First-principles data

Crystal & Symmetry & Case & Functional & Remark & Result & experiment \\
\hline
Y₂MnGa₃ & P6₃/mmc & substitutional Cu on the Mn site, 16.7% Cu & DFT-r2SCAN & - & density of states within about 0.4 eV of the Fermi level 0.553 states/eV per atom; spin polarisation near the Fermi level 7.30 %; net spin moment of the cell 16.85 μB; largest spin moment on one atom 3.854 μB & - \\
Zr₄CoAg (101) & P4/mcc & 4.1 Å film & MACE-MPA-0 (machine-learned potential) & - & surface energy 1.51 J/m2 & - \\
CsZnI₃ (110) & C2/m & 8.2 Å film & HSEsol & - & ionization energy 6.70 eV & - \\
Mo₂SSeTe₂ & Cm & nanosheet, 2 layers & rVV10 & doubtful & mean electron mass 0.72 m_e & - \\
WCr₂ (101̄0) & P6₃/mmc & 4.1 Å film & HISS & - & computed band gap 0.00 eV & - \\
MgLuAlO₄ & R3m & neutral vacant O site (next to 1 Al), 28-atom cell & HISS & - & computed gap between filled and empty levels 3.197 eV & - \\
NbMoSi & P31m & - & DFT-PBEsol & - & density of states within about 0.4 eV of the Fermi level 0.420 states/eV per atom & - \\
Mg₃MoN₄ & C2/m & - & SevenNet-l3i5+D3(BJ) (machine-learned potential) & - & energy of formation -0.89 eV/atom & - \\
ZrNbBi & Fmmm & - & DFT-r2SCAN & - & computed band gap 0.00 eV & - \\
Cu₂SiS₃ & Cmc2₁ & substitutional Sn on the Cu site, 1 in 12 & DFT (LDA) & doubtful & computed widest gap near the Fermi level 0.421 eV & undoped Cu2SiS3 (phase not stated): band gap = 2.56 eV \\
BaPtGaPbGe & Aem2 & - & DFT-r2SCAN & - & density 9.286 g/cm³; mean distance to the nearest neighbour 2.740 Å; lattice constant a 6.817 Å; lattice constant b 6.727 Å; lattice constant c 10.64 Å; mean distance from Pb to its 4 nearest neighbours 2.919 Å & - \\
VFe₅S₈ & Pm & - & DFT-PBEsol & - & volume 14.7 Å³/atom & - \\
CoPt (001) & P4/nmm & 21.7 Å film & DFT-PBEsol & - & density of states within about 0.2 eV of the Fermi level 1.075 states/eV per atom; spin polarisation near the Fermi level -50.71 %; largest spin moment on one atom 1.891 μB & - \\
Cs₃CuF₆ & P1̄ & neutral vacant F site (site 3 of 3), 30-atom cell & DD-r2SCANH & - & computed gap between filled and empty levels 5.251 eV; net spin moment of the cell 5 μB; largest spin moment on one atom 1.440 μB & - \\
ScIrSn (101̄0) & P6̄2m & 19.5 Å film & vdW-DF-cx & doubtful: it includes the strain energy of another functional's geometry & surface energy 1.81 J/m2 & - \\
Ca₂Cu₃Zn (101̄0) & P6₃/mmc & 9.2 Å film & DFT-PBEsol & - & work function 2.69 eV & - \\
Cd3Zn3S2Se4 & P3m1 & neutral Se-on-S antisite (next to 4 Cd), 48-atom cell, from the pure elements & r2SCAN+D4 & - & defect formation energy 0.31 eV & - \\
Sc₃Pd₂Cu & P3̄m1 & substitutional Hf on the Sc site (next to 1 Cu and 7 Pd), 1 in 18 & r2SCAN+SOC & - & density of states within about 0.4 eV of the Fermi level 0.675 states/eV per atom & - \\
AuAsTe₄ & C2/m & - & DFT-HSE06 & - & density of states within about 0.4 eV of the Fermi level 0.465 states/eV per atom & - \\
AuAl & I4/mcm & Zn substituting for Al, 1 in 16 & optPBE-vdW & - & density of states within about 0.4 eV of the Fermi level 0.280 states/eV per atom & - \\
Pd8Au3 & C2/m & (001) surface, 9.7 Å film & DFT-r2SCAN & - & mean distance to the nearest neighbour 2.714 Å; distance between the film's outermost nuclei 8.486 Å; shortest distance between two atoms 2.667 Å & - \\
Zr₂ZnC & - & (001) slab, about 9 Å thick (on the ordered crystal's own axes), with Cd for the outermost Zn & DFT-r2SCAN & - & work function 3.94 eV & - \\
Hf2NiSi2 & P4/mbm & (100) surface, 9.2 Å film & HISS & doubtful: it includes the strain energy of another functional's geometry & surface energy 2.28 J/m2 & - \\
InAl₂BP₄ & R3m & substitutional Ga on the Al site (site 1 of 2), 1 in 8 & DFT-PBEsol & - & substitution energy 0.37 eV & - \\
In3GaAs4 & P3m1 & (11-20) surface, 8.4 Å film & DFT-PBEsol & - & computed band gap 1.15 eV & bulk In0.75Ga0.25As (alloy, F-43m): band gap = 0.57 eV (12 K, band-to-band photoluminescence peak) \\
Sn3Se4 & C2/m & (110) surface, 3.8 Å film & DFT-r2SCAN & - & ionization energy 5.27 eV & - \\
MoFe₂Al & Fm3̄m & - & DFT-PBEsol & not the ground state & lattice constant a 5.781 Å & - \\
SrCo₂Ga₂ & - & (100) slab, about 10 Å thick & DFT-PBEsol & - & work function 3.45 eV & - \\
Sb₄STe₅ & Pm & - & DFT (LDA) & doubtful: it includes the strain energy of another functional's geometry & energy of formation -0.12 eV/atom & - \\
Cs₃CdH₅ & I4/mcm & neutral vacant H site (6-fold site), 36-atom cell, from the pure elements & DFT (LDA) & doubtful: it includes the strain energy of another functional's geometry & defect formation energy 0.67 eV & - \\
TiMo₂S₅Se & Cm & nanosheet, 1 layer & DFT-r2SCAN & doubtful & electron affinity 5.90 eV & - \\
HfPdNiAl (112̄0) & P6₃mc & 10.4 Å film & DFT-HSE06 & - & computed band gap 0.00 eV & - \\